{"compound": "rhombohedral Bi2Se3", "system": "P replacing Se (3-fold site), with 4.76% phosphorus", "method": "PBE+D3(BJ)", "remark": "doubtful: the moment doesn't fit the electron count, so bands are partly filled on this k-mesh", "net spin moment of the cell [μB]": 0.542, "largest spin moment on one atom [μB]": 0.073}
{"compound": "orthorhombic NbTi3Si4", "space_group": "Pmmm, No. 47", "system": "neutral vacant Si site (site 2 of 2), supercell of 32 atoms", "method": "PBE", "mean outward shift of the defect site's first shell of neighbours [Å]": -0.030, "largest shift of a host atom [Å]": 0.114}
{"compound": "tetragonal Fe2Co3", "space_group": "I4/mmm, No. 139", "system": "neutral antisite Fe on the Co sublattice (14-fold site), supercell of 25 atoms", "method": "PBE", "mean outward shift of the defect site's first shell of neighbours [Å]": 0.001, "largest shift of a host atom [Å]": 0.019}
{"compound": "tetragonal Ti2CN(1 1 0)", "space_group": "P4/mmm, No. 123", "system": "6.4 Å thick film", "method": "r2SCAN", "surface energy [J/m²]": 1.6}
{"compound": "α-SnO", "space_group": "P4/nmm, No. 129", "system": "nanosheet, 1 layer thick", "method": "MACE-MPA-0 (machine-learned potential)", "remark": "doubtful: it includes the strain energy of another functional's geometry", "formation energy [eV per atom]": -1.3}
{"compound": "berndtite (SnS2)", "space_group": "P-3m1, No. 164", "system": "Al replacing Sn, -2.4% equibiaxial strain parallel to (0001), Al doping level 25%", "method": "PBE+D3(BJ)", "lattice constant a [Å]": 3.579, "lattice constant c [Å]": 5.487, "mean distance from the doped site to its 6 nearest neighbours [Å]": 2.434, "change in volume per atom [%]": -7.281}
{"compound": "monoclinic ordered Ta0.25Nb0.75N", "space_group": "C2, No. 5", "method": "RPBE", "remark": "doubtful", "mean electron effective mass [electron masses]": 0.55}
{"compound": "orthorhombic Cd3MnTe4", "space_group": "Pmm2, No. 25", "system": "Bi replacing Te (next to 3 Cd and 1 Mn), 1 out of 16", "method": "r2SCAN", "lattice constant a [Å]": 4.587, "lattice constant b [Å]": 9.170, "lattice constant c [Å]": 6.534, "mean distance from the doped site to its 4 nearest neighbours [Å]": 2.843, "change in volume per atom [%]": 0.261}
{"compound": "Ti2Mo2CN", "space_group": "I-4m2", "system": "(100) surface, 4.2 Å film", "method": "LDA", "density of states within about 0.2 eV of the Fermi level [states/eV per atom]": 0.814}
{"compound": "rhombohedral WTeO6", "space_group": "R-3, No. 148", "system": "Ta replacing Te, (0001) biaxial strain ε∥ = +1% (ordered-cell indexing), 1 of 4 sublattice sites", "method": "PBE", "lattice constant a [Å]": 5.223, "lattice constant c [Å]": 13.35, "mean distance from the doped site to its 6 nearest neighbours [Å]": 1.969, "change in volume per atom [%]": 1.273}
{"compound": "orthorhombic PtF4(1 1 0)", "space_group": "Fdd2, No. 43", "system": "6.8 Å thick film", "method": "PBE", "ionization potential [eV]": 8.3}
{"compound": "monoclinic RbAgHfTe3(0 0 1)", "space_group": "P21/m, No. 11", "system": "10.0 Å thick film", "method": "PBE", "electron affinity [eV]": 4.2}
{"compound": "monoclinic Ni3Sn4", "space_group": "C2/m, No. 12", "method": "PET-OMat-S (machine-learned potential)", "volume [Å³ per atom]": 18, "lab value": "volume = 17.86 Å³/atom (diffraction)"}
{"compound": "L12 ScIn3(1 1 1)", "system": "12.9 Å thick film", "method": "PW91", "work function [eV]": 3.8}
{"compound": "Mg3Ni18Pt2B6", "space_group": "Cm", "system": "far pair", "method": "PBEsol", "interaction energy of the pair (negative for attraction) [eV]": 0.084}
{"compound": "monoclinic Fe3CoNi2", "space_group": "C2/m, No. 12", "method": "SevenNet-0 (machine-learned potential)", "lowest optical phonon at the zone centre (negative if imaginary) [cm⁻¹]": 114.0}
{"compound": "In2TeSe", "space_group": "P63mc", "system": "sheet, 1 layer", "method": "LDA", "cleavage energy [J/m²]": 0.2}
{"compound": "InGaAsBi", "space_group": "R3m", "system": "neutral Bi-on-As antisite, 28-atom cell", "method": "PBEsol", "mean outward shift of the defect site's first shell of neighbours [Å]": 0.198, "largest shift of a host atom [Å]": 0.225}
{"compound": "delta-HfN(0 0 1)", "system": "9.1 Å thick film", "method": "PBE", "surface energy [J/m²]": 1.5}
{"compound": "rhombohedral SnZnSe2", "space_group": "R3m, No. 160", "method": "LDA", "bulk modulus [GPa]": 32}
{"compound": "cubic Co3NiSi8", "space_group": "Pm-3m, No. 221", "system": "Mn replacing Co, 1 out of 6", "method": "PBEsol", "lattice constant a [Å]": 5.336, "mean distance from the doped site to its 8 nearest neighbours [Å]": 2.312, "change in volume per atom [%]": 0.798}
{"compound": "rhombohedral CrVO3", "space_group": "R3c, No. 161", "system": "Cd replacing vanadium, 1 out of 8", "method": "r2SCAN", "density of states within about 0.4 eV of the Fermi level [states/eV per atom]": 0.239, "spin polarisation near the Fermi level [%]": -99.94, "net spin moment of the cell [μB]": 11, "largest spin moment on one atom [μB]": 2.350}
{"compound": "Sn6SiGeO16", "space_group": "Immm", "method": "MACE-MPA-0 (machine-learned potential)", "formation energy [eV per atom]": -1.9}
{"compound": "RuNiSi2", "space_group": "Pmn21", "system": "(010) surface, 16.4 Å film", "method": "r2SCAN", "work function [eV]": 4.6}
{"compound": "PdTa2Se5", "system": "neutral Pd vacancy in a sheet, 32-atom cell", "method": "WC", "work function [eV]": 5.2}
{"compound": "trigonal TiSiC2", "space_group": "P3m1, No. 156", "system": "neutral antisite Ti on the Si sublattice (site 1 of 2), supercell of 32 atoms", "method": "r2SCAN", "calculated widest gap near the Fermi level [eV]": 1.262, "calculated gap between filled and empty levels [eV]": 1.262}
{"compound": "ZrSe3", "space_group": "P21/m", "system": "neutral Zr vacancy, 32-atom cell", "method": "LDA", "density of states within about 0.4 eV of the Fermi level [states/eV per atom]": 0.329}
{"compound": "MoReS2Se2", "space_group": "Cm", "system": "sheet, 1 layer", "method": "PBE+D3(BJ)", "cleavage energy [J/m²]": 0.6}
{"compound": "trigonal Ge2SiC", "space_group": "P3m1, No. 156", "method": "SCAN", "density of states within about 0.2 eV of the Fermi level [states/eV per atom]": 0.123}
{"compound": "cubic Li2AgAl", "space_group": "F-43m, No. 216", "method": "PBE", "remark": "doubtful: it includes the strain energy of another functional's geometry", "formation energy [eV per atom]": -0.3}
{"compound": "BN", "system": "(110)-cut slab, approximately 9 Å thick, with In on the outermost B sites", "method": "PBE", "work function [eV]": 4.1}
{"compound": "orthorhombic Si4CGe3", "space_group": "Amm2, No. 38", "system": "neutral antisite C on the Si sublattice (next to 2 C), supercell of 32 atoms", "method": "r2SCAN", "density of states within about 0.4 eV of the Fermi level [states/eV per atom]": 0.221}